Formula, Space group, Case, Theory, Remark, Result, experimental value
NbS2Cl2, C2/m, -, HSEsol, -, volume 23 Å³/atom, volume 21.75 Å³/atom (diffraction)
VMoO5 (vanadyl molybdate), P4/n, -, vdW-DF-cx, in its own antiferromagnetic order, magnetic moment 0.0 μB/atom, -
Fe2Mo3O8, P63mc, -, B3LYP, -, lattice constant a 5.811 Å; lattice constant c 10.196 Å, "a = 5.775, c = 10.064 Å (hexagonal polar, 1.7 K, neutron powder diffraction)"
orthorhombic perovskite lanthanum gallate, -, on the r2SCAN structure, CAM-B3LYP, -, calculated band gap 8.6 eV, band gap 4.4 eV
spinel LiTi2O4, Fd-3m, -, revPBE, -, longitudinal speed of sound 7.71 km/s; transverse speed of sound 4.31 km/s; Debye temperature 639 K, "Debye temperature 700 K (normal spinel, ceramic, 0 K, calorimetric, heat-pulse calorimetry)"
skutterudite CeOs4P12, -, -, rVV10, -, formation energy -0.6 eV/atom, -
β-palladium hydride, -, -, BEEF-vdW, -, bulk modulus 158 GPa, bulk modulus 159 GPa (X-ray diffraction to 100 GPa)
Sr(OH)2, Pnma, -, B3LYP, -, volume 12 Å³/atom, -
Cs2W3O9(TeO3), P63, -, "HSE06, Reuss's bound, as under hydrostatic pressure", -, bulk modulus 39 GPa, -
Mo2N (dimolybdenum nitride), I41/amd, -, BLYP, -, formation energy -0.2 eV/atom, "formation enthalpy -81.89 kJ/mol (powder, 298 K, combustion calorimetry)"
post-perovskite CaPtO3, -, -, HSEsol, -, calculated least direct gap 3.32 eV, -
Tb4GaSbS9, Aea2, -, optB88-vdW, -, volume 22 Å³/atom, "volume 21.94 Å³/atom (293 K, diffraction)"
CsGdZnTe3, Cmcm, on the r2SCAN+rVV10 structure, B3LYP, -, calculated least direct gap 2.57 eV, "band gap 2.12 eV (orthorhombic, approximate)"
beta-nickel monosulfide, -, -, rev-vdW-DF2, -, magnetic moment 0.0 μB/atom, -
monoclinic gallium(II) telluride, C2/m, -, HSEsol, -, calculated least direct gap 1.70 eV, band gap 1.66 eV (298 K)
rock-salt strontium telluride, Fm-3m, -, PBE0, -, bulk modulus 34 GPa, "bulk modulus 40 GPa (powder, high-pressure X-ray diffraction)"
ScAu2, I4/mmm, -, BEEF-vdW, -, lattice constant a 3.591 Å; lattice constant c 8.915 Å, "a = 3.508, c = 8.725 Å (MoSi2 type)"
Ba3MgSb2O9, P63/mmc, -, PBE, "of the electrons alone, at long wavelengths", refractive index 2.00; birefringence 0.0401, -
dolomite calcium magnesium carbonate, R-3, -, "SCAN, Reuss's bound, as under hydrostatic pressure", -, bulk modulus 98 GPa, "bulk modulus 94.9 GPa (dolomite, isotropic polycrystal average)"
NaBa2Cu3S5, C2/m, -, revPBE, -, volume 22 Å³/atom, "volume 21.35 Å³/atom (293 K, diffraction)"
tetragonal thallium indium diselenide, I4/mcm, on the r2SCAN+rVV10 structure, "AFQMC, under hydrostatic pressure", "in a supercell of 8 atoms, carried to the infinite crystal by the RPA", bulk modulus 34 GPa, -
m-zirconium dioxide, -, -, revPBE, -, formation energy -3.2 eV/atom, "formation enthalpy -263.1 kcal/mol (monoclinic, 298 K)"
parascandolaite (potassium magnesium trifluoride), -, -, r²SCAN, -, calculated least direct gap 8.61 eV, -
PbFCl-type strontium chlorofluoride, -, -, r²SCAN+D3, -, formation energy -3.7 eV/atom, -
LuNi, Pnma, -, r²SCANh, -, lattice constant a 6.944 Å; lattice constant b 4.014 Å; lattice constant c 5.302 Å, -
tetragonal CsPb2Br5, I4/mcm, -, HSEsol, -, calculated band gap 3.8 eV, "optical gap 3.4 eV (tetragonal layered, single crystal, UV-vis absorption)"
hemimorphite (Zn4Si2O7(OH)2·H2O), -, -, rVV10, -, formation energy -1.8 eV/atom, "formation enthalpy -3865 kJ/mol for Zn4Si2H4O10 (298.15 K, melt solution calorimetry)"
monoclinic chromium monosulfide, -, -, r²SCAN0, in its own antiferromagnetic order, magnetic moment 0.0 μB/atom, -
spinel cadmium chromium sulfide, Fd-3m, -, B3LYP, -, spin moment of Cr 2.88 μB, "ordered moment 3 μB (normal cubic spinel, single crystal, for Cr, 2 K, SQUID magnetometry)"
α-cadmium phosphide, P42/nmc, -, RPBE, -, volume 25 Å³/atom, Cd3P2 (Pn-3m): volume 22.25 Å³/atom (diffraction)
monoclinic bismuth(III) oxide, -, -, rVV10, -, lattice constant a 5.978 Å; lattice constant b 8.191 Å; lattice constant c 7.528 Å; cell angle β 112.31 degrees, "a = 5.849, b = 8.166, c = 7.51 Å (monoclinic alpha, P21/c setting, on the paper's own axes)"
KNbO3, Pm-3m, -, rVV10, -, calculated band gap 1.5 eV, -